Simulation summary

When MoSSe (space group P-6m2) (-0.8% uniaxial strain along [1-100]) is calculated with LDA+SOC, the theoretical E$_{gap}$ is 0.7 eV. Experimentally, MoSSe (P3m1) has an optical gap of 1.68 eV (film, 1 layer, photoluminescence).
We ran DFT-PBEsol on TiBr$_{2}$ (space group No. 225) and found that its theoretical E$_{gap}$ is 0.7 eV.
When W2TeO9 (space group Cm) is calculated with HSEsol, the theoretical E$_{gap}$ is 2.8 eV.
We ran PBE+D3 on Pb$_{3}$ZnS$_{4}$ (space group No. 166) and found that its theoretical E$_{gap}$ is 0.2 eV.
We ran DFT (LDA) on anhydrite II (CaSO$_{4}$) and found that its theoretical E$_{gap}$ is 6.0 eV.
When a two-dimensional structure of Sb$_{2}$S$_{3}$ is calculated with HSE06@PBE, the theoretical E$_{gap}$ is 1.8 eV.
We ran GW (G₀W₀@PBEsol) on TlAuSnF$_{6}$ (space group No. 156) and found that its theoretical E$_{gap}$ is 3.8 eV.
When Pd$_{3}$Ni$_{5}$Si$_{8}$ (space group No. 6) (+3% biaxial strain parallel to (010), zero out-of-plane strain) is calculated with PW91, the theoretical E$_{gap}$ is 0.0 eV.